YSF (P63/mmc): calculated and measured properties

Lattice constant a
- calculated, HSE06: 4.037 Å
- expt.: 4.05 Å (powder X-ray diffraction)

Lattice constant c
- calculated, HSE06: 16.75 Å
- expt.: 16.67 Å (diffraction)
- expt.: 16.51 Å (hexagonal β, powder, X-ray diffraction)
- expt.: 16.693 Å (hexagonal β, single crystal, X-ray diffraction)

Density
- calculated, r2SCAN: 3.92 g/cm³
- calculated, PBE: 3.86 g/cm³
- calculated, r2SCAN+D4: 3.95 g/cm³
- calculated, r2SCAN+rVV10: 3.96 g/cm³
- calculated, HSE06: 3.92 g/cm³
- calculated, r2SCAN+D3: 3.96 g/cm³
- expt.: 3.93 g/cm³ (hexagonal β, 293 K, directly measured, not X-ray, direct density measurement)

Volume
- calculated, LDA: 18.77 Å³/atom
- calculated, r2SCAN+rVV10: 19.57 Å³/atom
- calculated, r2SCAN+D3: 19.56 Å³/atom
- calculated, r2SCAN: 19.77 Å³/atom
- calculated, r2SCAN+D4: 19.63 Å³/atom
- calculated, PBE: 20.05 Å³/atom
- calculated, SevenNet-0 (machine-learned potential): 20.16 Å³/atom
- calculated, HSE06: 19.7 Å³/atom
- calculated, PBEsol: 19.28 Å³/atom
- expt.: 19.88 Å³/atom (diffraction)
- expt.: 19.75 Å³/atom (diffraction)